Computed values

When MnGe3SSe3 (Cm) is calculated with PET-OMat-S (machine-learned potential) (remark: not the ground state), the volume per atom is 22 Å³/atom.

When NiAu3In (I4mm) (at 5 GPa) is calculated with DFT-PBEsol, the volume per atom is 16 Å³/atom.

We ran DFT (r2SCAN) on Hf2V3N5 (P-6m2) and found that its volume per atom is 10 Å³/atom.

We ran SG4 on AgLi2IrH6 (P-3m1) and found that its volume per atom is 10 Å³/atom.

When Dy6Al2O (Fm-3m) is calculated with DFT (r2SCAN), the volume per atom is 25 Å³/atom.

We ran DFT (r2SCAN) on Pb4CdS5 (I4/mmm) and found that its volume per atom is 26 Å³/atom.

We ran DFT (r2SCAN) on InAl7As7P (Cm) (at 2 GPa) and found that its volume per atom is 23 Å³/atom.

We ran PET-OMat-S (machine-learned potential) on Zr2NiAs2 (P63/mmc) and found that its volume per atom is 18 Å³/atom.

We ran hybrid DFT (HSE06) on ScTa5 (Cm) (at 1 GPa) and found that its volume per atom is 19 Å³/atom.

We ran SevenNet-0 (machine-learned potential) on Cu4ZnCdAl2Te8 (Amm2) (+1% biaxial strain in the (001) plane) and found that its volume per atom is 29 Å³/atom.

When B1 CdTe (under biaxial strain of +0.75% in the (110) plane) is calculated with AM05, the volume per atom is 28 Å³/atom. Experimentally, unstrained CdTe (F-43m) has a volume of 34.01 Å³/atom (diffraction).

When CoAgBi6 (R-3) is calculated with AM05, the volume per atom is 27 Å³/atom.